With HSE06 hybrid DFT, we obtain for Th2HfTe7 [P21/m] a computed lowest direct bandgap of 1.13 eV.
Calculations on Ir2MnGe [I4/mmm] with r2SCAN meta-GGA yield a density of 15.22 g/cm3, an energy relative to competing phases of 74 meV per atom, a cohesive energy per atom of 5.67 eV atom⁻¹ and a density of states at the Fermi level of 0.29 per eV per atom.
Calculations on tetragonal HgAg2Br4 [I-4] with HSEsol yield a net magnetization of 0.00 μB/atom.
With r2SCAN meta-GGA, we obtain for orthorhombic NaCsH2 [Cmce] a modulus of rigidity (G) of 5 GPa and an E of 13 GPa.
In experiments on Mg (P63/mmc), the volume is 23.79 Å³/atom (diffraction). With DFT (PBE), we obtain for Mg [I4/mmm] (compare: elements) an equilibrium volume V0 (GGA-PBE) of 22.94 Å^3/atom and a formation energy (DFT-PBE) of 0.028 eV atom⁻¹.
Calculations on hexagonal CoTiSi [P-62m] with r2SCAN meta-GGA yield an atomic volume of 12.8 Å^3/atom.
Calculations on tetragonal Pt2Co2V [P4/m] with r2SCAN meta-GGA yield a net magnetization of 0.65 μB/atom.
Calculations on Pb2ZnWO6 [Pmn21] with an optimally tuned hybrid (PBE-based) yield a tuned fraction of short-range exact exchange of 19.6 % and a spatial spread of the Wannier orbital on which the hybrid functional is tuned of 1.53 Å².
With r2SCAN meta-GGA, we obtain for CsCl3 [P4/mmm] a formation energy per atom of -1.20 eV atom⁻¹.
Experimentally, HgCl (I4/mmm) has a cohesive energy of 1.6355 eV per atom (enthalpy of atomisation at 298 K). Experimentally, HgCl (calomel, tetragonal, I4/mmm) has a density of 7.15 g/cm³. With r²SCAN+rVV10, we obtain for hexagonal HgCl [P6_2] a density of 7.32 g/cm3 and a cohesive energy per atom of 1.74 eV atom⁻¹.
Calculations on tetragonal PdKF3 [I4/mcm] with r²SCAN linear response, mean field yield a linear-response MFA antiferromagnetic transition temperature T_N of 973 K.
With r2SCAN meta-GGA, we obtain for Nb5Co9Ga3Ge2 [I-4m2] a density of 8.81 g/cm3, an energy relative to competing phases of 54 meV per atom, a cohesive energy per atom of 5.11 eV atom⁻¹ and a density of states at the Fermi level of 0.11 per eV per atom.
Calculations on antifluorite SnK2Cl6 with r²SCAN+rVV10 yield a reaction energy for hydrolysis to HCl of 0.48 eV per H₂O.
Calculations on MgSiO2(OH)2 [Pm] with r²SCAN+D3 yield an atomic volume of 7.6 Å^3/atom.
Calculations on orthorhombic LaPbO2Cl [Cmcm] with r²SCANh yield a computed bandgap energy of 4.13 eV.
Calculations on orthorhombic InNa5S4 [P2_12_12] with r²SCAN+rVV10 yield an atomic volume of 23.9 Å^3/atom.
With r2SCAN meta-GGA, we obtain for Y2NiBC2 [P4/nmm] a computed bandgap energy of 0.00 eV.
With DFT (PBE), we obtain for monoclinic Be2H7P3O7 [C2] an atomic volume of 16.0 Å^3/atom.
Calculations on orthorhombic Cr2SI3 [Ima2] with r²SCAN+rVV10 yield a computed bandgap energy of 0.00 eV.
Calculations on orthorhombic Pt2AcSi [Cmcm] with r2SCAN meta-GGA yield an atomic volume of 21.1 Å^3/atom.
Calculations on monoclinic CuB2PS6 [C2] with HSEsol yield a net magnetization of 0.00 μB/atom.
With r2SCAN meta-GGA, we obtain for tetragonal RaN6 [I422] an ε_elec from r2SCAN of 2.74.
With HSE06 hybrid DFT, we obtain for monoclinic AuAgBr2 [C2/m] a computed bandgap energy of 2.76 eV.
Calculations on cubic Tl3Eu [Pm-3m] with r2SCAN meta-GGA yield a bulk modulus B0 of 37 GPa.